| Crystal | Symmetry | Case | Functional | Result | measured |
|---|---|---|---|---|---|
| cubic perovskite CsCdF3 | - | - | r2SCAN0 | theoretical lowest direct band-gap energy E_dir 8.060 eV | - |
| FeCoB2 | Pmn21 | -1.5% biaxial strain in the (010) plane | PBE | maximum distance from Fe to its first-shell neighbors 2.160 Å; strain component in the direction normal to (010) 1.816 % | - |
| CaZn2O3 (calcium zinc oxide) | P3m1, #156 | - | rigid-ion Morse (force field) | average volume per atom 13.8 A^3/atom | - |
| 2H-WTe2 | - | uniaxial strain ∥ [1-100]: +0.75% | HSE06@PBE | theoretical band gap 1.16 eV | WTe2 (6-layer polytype, Pmn21): band gap 0.03 eV (film, doped, 2 layers, 10 K, ARPES) |